Compound & Space group & Case & Functional & Remark & Result & expt. \\
\hline
fcc argon & - & under 4 GPa & r2SCAN+D3(BJ) & - & conduction-band effective mass 0.48 m₀ & Ar (solid, Fm-3m) at ambient pressure: electron mass = 0.45 m_e (from Wannier series of methyl iodide impurity, impurity absorption spectra) \\
AgAlPbO4 & I-4, tetragonal & - & PBEsol & - & density of states N(E) averaged over approximately EF ± 0.4 eV 0.278 states/eV per atom & - \\
SiGe & P-6m2 & - & GLLB-SC & - & conduction-band effective mass 0.32 m₀ & - \\
GaBPAs & R3m, rhombohedral & - & evGW0@r2SCAN & - & computed lowest direct bandgap 2.162 eV & - \\
EuCuAs & I41md & - & HSE06 & - & computed band gap 0.00 eV & EuCuAs (hexagonal BeZrSi-type, P63/mmc): band gap = 0 eV (metallic, no gap) \\
Ga2AlB2As5 & R3m & R3m order with 40% unlike pairs & HSE06 & - & average volume per atom 19.0 Å³ per atom & - \\
Ca2FeBiO6 & C2/m & - & HSE06 & not the ground state; doubtful & computed band gap 1.27 eV & - \\
B20 chromium monogermanide & - & -3% (001) biaxial strain & MACE-MPA-0 (machine-learned potential) & - & strain energy per atom 23.82 meV/atom; mean in-plane stress σ∥ (positive = tensile) -9.736 GPa & - \\